First-principles data

Pd (Fm-3m) by GGA-PBEsol => volume per atom 14.6 Å³/atom [measured: volume 14.71 Å³/atom (diffraction)]
Cu (R-3m) by HSE12 => calculated bandgap 0.00 eV [measured: Cu (phase not stated): band gap 0 eV (a metal, no gap)]
HgPb6S6Se (R3m) by DFT-LDA (remark: doubtful: it includes the strain energy of another functional's geometry) => formation enthalpy -0.30 eV atom⁻¹
Nb5Ti (Cmmm), under 7.5 GPa by r²SCAN => volume per atom 17.1 Å³/atom
Zr2MoRu (Fm-3m) by r²SCAN => N(E) within ~0.2 eV of EF 1.053 states/eV per atom, average Fermi velocity 4.573 10⁵ m/s, direction-averaged Drude plasma frequency 6.829 eV, mean ρ0 × λ over crystal directions 6.508 10⁻¹⁶ Ω m²
NbTa2CN2 (Pm), under +1.5% shear between [100] and [010] by HSE => calculated bandgap 0.00 eV
Hg2Zn4S3Se3 (P3m1), +2% uniaxial strain along [0001], other dimensions held by GGA-PBEsol => strain energy 3.292 meV per atom, uniaxial tensile stress (negative in compression) 2.299 GPa
MoW4Nb (C2/m), under 4 GPa by HSE => N(E) within ~0.2 eV of EF 0.299 states/eV per atom